Calculated properties

compound & symmetry & system & theory & remark & volume per atom [Å³ per atom] & experiment \\
\hline
orthorhombic CdPtSn$_{2}$O$_{6}$ & Cmmm & external pressure of 3 GPa & OFR2 & - & 12.4 & - \\
monoclinic Zr$_{6}$Al$_{2}$GaC$_{3}$ & C2/m & (001) plane strained biaxially by -1% & PBEsol & - & 16.5 & - \\
hexagonal PdGa$_{5}$ & P$\bar{6}$2m & - & HSE06 & - & 17.0 & PdGa5 (I4/mcm): volume 17.33 Å³/atom (diffraction) \\
rhombohedral Al$_{7}$AsSb$_{6}$ & R3m & - & PBEsol & - & 28.2 & - \\
tetragonal CdSb$_{2}$ & I4$_{1}$22 & (110) plane strained biaxially by +0.75% & MACE-MPA-0 (machine-learned potential) & - & 34.0 & - \\
AgSn2Bi3 & Cc & - & PET-OMat-S (machine-learned potential) & - & 39.1 & - \\
rhombohedral ordered Ga$_{0.25}$Al$_{0.75}$N & R3m & - & r2SCAN+D3(BJ) & - & 10.6 & - \\
tetragonal SrNi$_{2}$Si$_{2}$ & I4/mmm & (001) plane strained biaxially by -3.6% & optB88-vdW & - & 16.5 & - \\
orthorhombic ordered InAs$_{0.25}$Sb$_{0.75}$ & Pmm2 & - & r2SCAN50 & - & 32.0 & - \\
1T-niobium diselenide & P$\bar{3}$m1 & - & vdW-DF-cx & - & 21.7 & NbSe2 (P-6m2): volume 21.56 Å³/atom (diffraction) \\
rhombohedral Al$_{5}$N$_{2}$P$_{3}$ & R3m & - & BEEF-vdW & - & 16.4 & - \\
tetragonal RuAl$_{2}$ & I4/mmm & - & GAM & - & 13.7 & - \\
VTa5Pt2 & P-4m2 & - & MACE-MPA-0 (machine-learned potential) & - & 16.8 & - \\
gamma-P3N5 & Imm2 & - & r²SCAN & - & 9.3 & volume 9.25 Å³/atom (diffraction) \\
tetragonal ZrInSe & P4/nmm & - & LDA & - & 20.4 & - \\
orthorhombic NbRuPdCu & Pmmm & - & HSE06 & - & 14.2 & - \\
trigonal Ca$_{2}$MnI$_{6}$ & P$\bar{3}$1m & - & r2SCAN+rVV10 & - & 38.1 & - \\
orthorhombic Ba$_{2}$Br$_{5}$ & Ibam & (001) plane strained biaxially by -2.25% & r²SCAN & - & 32.0 & - \\
orthorhombic ordered K$_{0.5}$Na$_{0.5}$CN & Pmc2$_{1}$ & - & MACE-MPA-0 (machine-learned potential) & doubtful: it relaxed to a cell whose proportions differ from the given one's by over 8% & 30.2 & - \\
Ba3Ti2S7 & I4/mmm & - & HISS & - & 23.8 & - \\
BaBi2O4 & Cmcm & - & HSE06 & - & 17.3 & - \\
cubic CsK$_{2}$As & Fm$\bar{3}$m & - & LDA & - & 31.9 & - \\
fluorite-type Al$_{2}$Cu & - & - & PET-OMAD-S (machine-learned potential) & - & 15.7 & Al2Cu (I4/mcm): volume 14.96 Å³/atom (diffraction) \\
monoclinic ordered GaI$_{0.5}$Br$_{1.5}$ & Cm & - & r2SCAN+D3(BJ) & - & 35.2 & - \\
monoclinic ordered Ba$_{0.5}$Sr$_{1.5}$MgAs$_{2}$ & Cm & - & PBEsol & - & 29.0 & - \\
orthorhombic CuZn$_{2}$Al & Pmm2 & - & r²SCAN & - & 13.6 & - \\
monoclinic nickel metavanadate & C2/m & - & PBEsol & - & 12.3 & NiV2O6 (P-1): volume 10.88 Å³/atom (diffraction) \\
rhombohedral ordered Mg$_{0.2}$Zn$_{0.8}$S$_{0.8}$Se$_{0.2}$ & R3m & - & PET-OMAD-S+D3(BJ) (machine-learned potential) & - & 19.9 & - \\
rhombohedral SrPdBr$_{6}$ & R$\bar{3}$m & - & PBEsol & - & 32.0 & - \\
orthorhombic WAl$_{2}$ & Cmcm & - & r²SCAN & - & 15.0 & - \\
antifluorite magnesium silicide & - & (111) plane strained biaxially by -2% & SevenNet-0+D3(BJ) (machine-learned potential) & - & 20.2 & unstrained Mg2Si (Fm-3m): volume 21.34 Å³/atom (diffraction) \\
tetragonal dihafnium silicide & I4/mcm & - & LDA & - & 17.8 & - \\